| Formula | Symmetry | System | Functional | Result | experiment |
|---|---|---|---|---|---|
| wurtzite LiCl | - | - | r2SCAN+rVV10 | volume per atom 20.1 Å^3/atom | LiCl (Fm-3m): volume = 17.00 Å³/atom (diffraction) |
| liberite (Li2BeSiO4) | - | - | HSE06 hybrid DFT | calculated smallest direct gap 8.32 eV | - |
| ScP3O9 | Cc | - | r2SCAN+rVV10 | volume per atom 13.0 Å^3/atom | ScP3O9 (I-43d): volume = 14.24 Å³/atom (diffraction) |
| GeSi2O6 | C2/c | - | HSE06 hybrid DFT | calculated bandgap 6.63 eV | - |
| LaCo2GeN | Cmcm | (112) surface | r2SCAN meta-GGA | work function φ 3.34 eV | - |
| SbSiTe3 (0001) | R-3 | - | r2SCAN meta-GGA | VBM depth below vacuum 5.04 eV | - |
| AgBi5S8 (20-3) | C2/m | - | r2SCAN meta-GGA | surface energy γ 0.34 J m-2 | - |
| Lu3MgCo2 | P4/mmm | - | r2SCAN meta-GGA | calculated bandgap 0.00 eV | - |